Simulation summary

* La2CuPtO6 (space group P21/m): DFT (r2SCAN) formation energy -2.3 eV/atom
* ZnGeO₃ ilmenite: DFT (r2SCAN) net magnetic moment 0.0 μB/atom
* Pd₄Ho₃Ge₄ (space group Immm): DFT (PBE) shear modulus 58 GPa, Young's modulus 149 GPa
* Ni₄TmB (space group P6/mmm): DFT (PBE) formation energy -0.5 eV/atom
* IrOsYB₂ (space group Fdd2): DFT (PBE) bulk modulus 197 GPa
* CrCl2 (space group C2/m): r2SCAN+U+rVV10 theoretical least direct gap 1.86 eV
* SbTeI (space group C2/m): r2SCAN+D4 volume 36 Å³/atom; vs lab value: volume = 34.63 Å³/atom (diffraction)
* AgLuPbF₆ (space group P6̄2c): PBE0 net magnetic moment 0.0 μB/atom